At the PBEsol level, matlockite-type lead bromide fluoride shows an elastic constant C33 of 45.4 GPa, an elastic constant C44 of 20.8 GPa and an elastic constant C66 of 31.2 GPa.
According to PBE, Th₂Se₅ in Pbcn has a volume of 24.8 Å³ per atom. In the lab, it shows a volume of 24.07 Å³/atom (diffraction).
At the optB86b-vdW level, α-SnS in Pnma shows a lattice constant a of 11.254 Å, a lattice constant b of 4.012 Å and a lattice constant c of 4.322 Å. As measured, it has a = 11.32, b = 4.05, c = 4.242 Å (diffraction, on the paper's own axes).
According to B3LYP, rock-salt barium monotelluride has a computed least direct gap of 3.30 eV.
According to revTPSS, zinc-blende GaAs in F-43m has a computed least direct gap of 0.59 eV. Experiment gives it a band gap of 1.42 eV (zincblende, 300 K, spectroscopic ellipsometry).
According to vdW-DF-cx, AgAlTe₂ (silver aluminum ditelluride) in I4̄2d has a lattice constant a of 6.324 Å and a lattice constant c of 12.095 Å. In the lab, AgAlTe2 (I-42d) shows a = 6.309, c = 11.85 Å (chalcopyrite, 298 K).
According to revTPSS, monazite neodymium(III) phosphate has an elastic constant C33 of 188 GPa, an elastic constant C44 of 53.6 GPa and an elastic constant C66 of 53.0 GPa.
At the revPBE level, TmPt2 in Fd-3m shows a lattice constant a of 7.682 Å. Experiment gives it a = 7.556 Å (MgCu2 type (C15)).
According to revPBE+D3, HfGeO₄ (hafnium germanate) in I4₁/a has a volume of 10.5 Å³ per atom. Measurements on it find a volume of 10.34 Å³/atom (diffraction).
According to vdW-DF3-opt2, K₂Mn(SO₄)₂·2H₂O in P1̄ has a volume of 11.7 Å³ per atom. Experiment gives K2Mn(SO4)2·2H2O (P-1) a volume of 11.94 Å³/atom (diffraction).
At the optB86b-vdW level, orthorhombic VIr shows an energy of formation of -0.54 eV per atom.
At the B3LYP level, trigonal trimagnesium dibismuthide shows a computed least direct gap of 0.57 eV.
At the AM05 level, Heusler Rh₂CuSn in Fm3̄m shows an energy of formation of -0.36 eV per atom.
According to optB88-vdW, tetragonal bismuth(III) oxyiodide in P4/nmm has a volume of 25.2 Å³ per atom. Experiment gives it a volume of 24.16 Å³/atom (diffraction).
At the revPBE level, MnI₂ (manganous iodide) in P3̄m1 (remark: it relaxed far from the starting structure; in its own antiferromagnetic order) shows a net moment of 0.00 μB per atom.
According to AM05, FeTe₂O₅Br in P2₁/c has a spin moment of Fe of 3.59 μB. Experimentally, FeTe2O5Br (P21/c) has an ordered moment of 4.02 μB (single crystal, for Fe, amplitude of incommensurate modulated moment, combined 1.8 K and 5 K data, neutron diffraction).